Computed values

DFT-r2SCAN run on Pt in P63/mmc finished: a-axis lattice constant = 2.761 Å, unit-cell parameter c = 9.293 Å, theoretical density = 21.12 g/cm^3, mean nearest-neighbour distance = 2.761 Å; vs expt.: Pt (cubic, Fm-3m): density 21450 kg/m³ (293 K)
DFT-HSE06 run on SnB2TiS6 in R-3, #148, (0001) in-plane biaxial strain of -0.5% finished: a-axis lattice constant = 5.950 Å, unit-cell parameter c = 19.75 Å, theoretical density = 3.131 g/cm^3, mean nearest-neighbour distance = 1.979 Å, shortest S–X distance (X in the first shell) = 1.810 Å, longest S–neighbour distance in the first coordination sphere = 1.810 Å
DFT-r2SCAN run on MgScCu2 in Fm-3m, #225 finished: a-axis lattice constant = 6.347 Å, theoretical density = 5.100 g/cm^3, mean nearest-neighbour distance = 2.748 Å
DFT-r2SCAN run on KLiSnS2 in C2/m finished: a-axis lattice constant = 15.45 Å, b-axis length = 3.992 Å, unit-cell parameter c = 8.820 Å, theoretical density = 2.839 g/cm^3, mean nearest-neighbour distance = 2.566 Å, conventional unit-cell parameter β = 100.1 deg
DFT-r2SCAN run on Cs3BO3 in P63/m finished: a-axis lattice constant = 10.59 Å, unit-cell parameter c = 4.276 Å, theoretical density = 3.656 g/cm^3, mean nearest-neighbour distance = 2.049 Å, mean O NN distance = 1.392 Å
DFT-r2SCAN run on SrCd2N2 in P-3m1, #164 finished: a-axis lattice constant = 3.793 Å, unit-cell parameter c = 6.627 Å, theoretical density = 6.845 g/cm^3, mean nearest-neighbour distance = 2.397 Å, average distance between Sr and its 6 nearest neighbours = 2.726 Å
DFT-HSE06 run on normal spinel Mg2TiO4 in Fd-3m, #227 finished: a-axis lattice constant = 8.367 Å, theoretical density = 3.639 g/cm^3, mean nearest-neighbour distance = 1.903 Å, smallest separation between any titanium atom and another atom = 1.833 Å; vs expt.: a = 8.44 Å (spinel, 298 K), density 3520 kg/m³ (cubic)
DFT-r2SCAN run on YVO4 in I4_1/amd, #141, +1.5% uniaxial deformation along [001] finished: a-axis lattice constant = 7.099 Å, unit-cell parameter c = 6.391 Å, theoretical density = 4.204 g/cm^3, mean nearest-neighbour distance = 1.811 Å, shortest V–X distance (X in the first shell) = 1.714 Å, longest V–neighbour distance in the first coordination sphere = 1.714 Å; vs expt.: unstrained YVO4 (I41/amd): density 4.22 g/cm³ (298 K); unstrained YVO4 (wakefieldite, I41/amd): a = 7.105, c = 6.29 Å
DFT-r2SCAN run on Pd2In3 in P-3m1, #164 (remark: doubtful: the k-mesh, or the interpolation on it, may be too coarse) finished: a-axis lattice constant = 4.548 Å, unit-cell parameter c = 5.574 Å; vs expt.: a = 4.537, c = 5.508 Å
DFT-r2SCAN run on TaWSi2C4 in P3m1 finished: a-axis lattice constant = 3.167 Å, unit-cell parameter c = 10.97 Å, theoretical density = 8.173 g/cm^3, mean nearest-neighbour distance = 1.945 Å
DFT-r2SCAN run on CuSb2 in Pnnm, #58 finished: a-axis lattice constant = 5.279 Å, b-axis length = 6.495 Å, unit-cell parameter c = 4.047 Å, theoretical density = 7.349 g/cm^3, mean nearest-neighbour distance = 2.630 Å, average distance between Cu and its 6 nearest neighbours = 2.651 Å
DFT-r2SCAN run on Ag8Al in I4/mmm, #139, (110) in-plane biaxial strain of +1.5% finished: a-axis lattice constant = 8.615 Å, unit-cell parameter c = 4.164 Å, theoretical density = 9.568 g/cm^3, mean nearest-neighbour distance = 2.836 Å, shortest Al–X distance (X in the first shell) = 2.845 Å, longest Al–neighbour distance in the first coordination sphere = 2.916 Å
DFT-HSE06 run on Sr6Bi3IBr2 in C2/m, +1.5% biaxial strain in the (001) plane finished: a-axis lattice constant = 8.590 Å, b-axis length = 14.87 Å, unit-cell parameter c = 8.055 Å, theoretical density = 4.972 g/cm^3, mean nearest-neighbour distance = 3.353 Å, shortest Sr–X distance (X in the first shell) = 3.279 Å
DFT-r2SCAN run on ordered TiSi0.5Ge0.5 in Cmmm, #65 finished: a-axis lattice constant = 3.661 Å, b-axis length = 4.398 Å, unit-cell parameter c = 7.559 Å, theoretical density = 5.360 g/cm^3, mean nearest-neighbour distance = 2.607 Å
DFT-r2SCAN run on GaAlB3N5 in R3m, at 10 GPa finished: a-axis lattice constant = 2.774 Å, unit-cell parameter c = 34.25 Å, theoretical density = 4.349 g/cm^3, mean nearest-neighbour distance = 1.609 Å, shortest N–X distance (X in the first shell) = 1.492 Å, longest N–neighbour distance in the first coordination sphere = 1.877 Å
DFT-r2SCAN run on ordered Si2.5Ge0.5C2 in I-4m2, #119 finished: a-axis lattice constant = 3.181 Å, unit-cell parameter c = 23.57 Å, theoretical density = 3.636 g/cm^3, mean nearest-neighbour distance = 1.942 Å